Simulation summary

At the DFT-PBEsol level, triclinic Th2SnPbS6 (P-1, no. 2) (superlattice with 2/2 periodicity) shows a formation enthalpy of -1.40 eV per atom.
At the EAM (force field) level, AgNi (Cmmm) shows an arithmetic mean of the Voigt and Reuss shear moduli of 33.69 GPa, a VRH-averaged elastic modulus E of 91.99 GPa, a max. Γ phonon freq. (computed cell) of 263.0 cm-1, a Hill-averaged Poisson ratio of 0.365, a polycrystalline longitudinal sound velocity of 4.075 km/s and an isotropic aggregate V_S of 1.879 km/s.
According to vdW-DF-C09, rhombohedral PtAuAg2 (R-3m, no. 166) (superlattice with 1/1 periodicity) has a formation enthalpy of -0.05 eV per atom.
At the optPBE-vdW level, tetragonal DyCuOTe (P4/nmm, no. 129) shows an average DOS within approximately ±0.4 eV of the Fermi level of 1.325 states/eV per atom, a spin polarisation in the vicinity of the Fermi level of -87.94 % and a highest spin magnetic moment among all atomic sites of 4.666 Bohr magnetons.
At the PBEsol+SOC level, CoPtNi (P-6m2) shows an average DOS within approximately ±0.4 eV of the Fermi level of 1.299 states/eV per atom, a highest spin magnetic moment among all atomic sites of 1.861 Bohr magnetons and a maximum on-site orbital magnetic moment (absolute value) of 0.154 Bohr magnetons.
At the DFT-PBEsol level, Ta3Nb3Zn2 (R-3) (2 + 2 superlattice) shows an average DOS within approximately ±0.4 eV of the Fermi level of 1.191 states/eV per atom.
According to PBEsol+DMFT, monoclinic HfZrFe7 (Cm, no. 8) (superlattice with 1/1 periodicity) has a maximum dynamically screened moment of a d shell in the paramagnetic state of 1.352 Bohr magnetons, a largest unscreened (instantaneous) d-shell local moment of 2.169 Bohr magnetons and a quasiparticle mass renormalisation of 2.605.
According to DFT-r2SCAN, hexagonal Nb2Ir3Ru3 (P-6m2, no. 187) (superlattice with 1/1 periodicity) has a formation enthalpy of -0.43 eV per atom.
According to DFT-r2SCAN, trigonal PdPtNi6 (P-3m1, no. 164) (superlattice with 2/2 periodicity) has a volume per atom of 11.9 Å3/atom.
At the DFT-r2SCAN level, trigonal Ca2Ni3CuSi2 (P3m1, no. 156) shows an average DOS within approximately ±0.4 eV of the Fermi level of 0.472 states/eV per atom.
At the GFN1-xTB (tight binding) level, wurtzite indium arsenide (P63mc, no. 186) shows a compression modulus of 53 GPa. Experiment gives InAs (F-43m) a bulk modulus of 58 GPa.
At the r2SCAN+D3(BJ)-ATM level, monoclinic AuIn2Sn2Sb (P2/c, no. 13) (superlattice with 2/2 periodicity) shows a formation enthalpy of -0.02 eV per atom.